1. MgIr2Al in Fm-3m, (210) surface: r2SCAN meta-GGA surface formation energy 2.49 J/m²
2. cubic Ca6SnO8(211) surface in Fm-3m: r2SCAN meta-GGA (remark: on (211), nearest to Ca and O) energy barrier for H2 dissociation from the molecularly adsorbed state (r²SCAN) 0.12 eV, ETS(H2 dissociation, r²SCAN) -0.11 eV
3. triclinic LaMoSbO6 in P-1: r2SCAN meta-GGA elongation of the Wulff shape 1.21, Wulff shape flatness 1.12, percentage of total facet area from the dominant form in the equilibrium morphology 21 %, weighted surface energy of the Wulff shape 0.58 J/m², formation energy E_f of 5 nm NPs -2.399 eV per atom, Wulff shape sphericity Ψ 0.91
4. triclinic CsCa7W8O31F in P1: r²SCANh theoretical E_gap 5.03 eV
5. orthorhombic Li5MgSbSe2(051) surface in Imm2: r²SCAN+rVV10 surface formation energy 0.46 J/m²
6. tetragonal LiBaMgAlGeN4 in I-4: r2SCAN meta-GGA volume 12.8 Å³/atom
7. rhombohedral Li3Ca9Nd3Mg34Zn9 in R3m, interstitial H: r2SCAN meta-GGA (remark: 4f moments left out) binding energy of a single interstitial H atom 1.07 eV, relaxation volume Ω_rel of an interstitial hydrogen atom -0.8 Å^3, change in total magnetic moment of the cell on adding one H atom -1.23 μB
8. monoclinic KLi2AgP2O7 in C2/c: r²SCAN+rVV10 density 3.32 g cm⁻³, signed distance to the hull of all other phases (positive above) 26 meV atom⁻¹, cohesion energy 4.89 eV per atom
9. grossular (Ca3Al2Si3O12): a calculation of Ce³⁺'s light (r²SCAN+U ΔSCF and a learned potential's force constants) width of each of the two Ce³⁺ emission bands at room temperature 224 meV
10. monoclinic ordered CdIn0.5Ga0.5GeN3 in P2_1: r2SCAN meta-GGA heat of formation -0.17 eV per atom
11. Ni2Pd3Te5Se5 in Cm: r²SCAN+rVV10 bulk modulus B 64 GPa
12. orthorhombic Mg2CdSb2(011) surface in Ibca: r2SCAN meta-GGA surface formation energy 0.47 J/m²
13. trigonal LaAcO2S in P3m1: r²SCAN+rVV10 bulk modulus B 102 GPa
14. orthorhombic CaHf(PO4)2 in Pnma: an estimate of Ce³⁺'s light (r²SCAN+U ΔSCF and a learned potential's force constants) Ce(III) luminescence Stokes shift (est.) 0.33 eV, estimated FWHM of each of the two Ce³⁺ emission bands at room temperature 237 meV
15. RuC in F-43m: r2SCAN meta-GGA bulk modulus B 276 GPa
16. orthorhombic TiNiCu2(100) surface in Pmmn, without spin polarization: r2SCAN meta-GGA surface formation energy 2.08 J/m²
17. orthorhombic Ba8Sn3Sb4O24(131) surface in Cmmm: r2SCAN meta-GGA (remark: may be polar) surface formation energy 1.26 J/m²
18. CrB-type CaSi(010) surface in Cmcm: r2SCAN meta-GGA surface formation energy 0.55 J/m²
19. orthorhombic MnFeOs3 in Cmcm: r2SCAN meta-GGA heat of formation 0.02 eV per atom
20. tetragonal Ti2TcFe in P4/mmm, without spin polarization: r2SCAN meta-GGA heat of formation -0.36 eV per atom
21. rhombohedral Ga4Ti7O16 in R-3m: r2SCAN meta-GGA volume 10.9 Å³/atom
22. tetragonal AgHg2AlTe4 in I-42m: r2SCAN meta-GGA G-modulus 15 GPa, Young modulus 41 GPa
23. tetragonal HgZn2Be2Te5 in I-4m2: HSE06 hybrid DFT theoretical Eg^dir 1.98 eV, theoretical band gap in the presence of spin-orbit coupling 1.71 eV
24. rhombohedral CoV(BO3)2 in R-3, element: O, face: (1 0 4): r2SCAN meta-GGA formation energy of a surface O vacancy 1.61 eV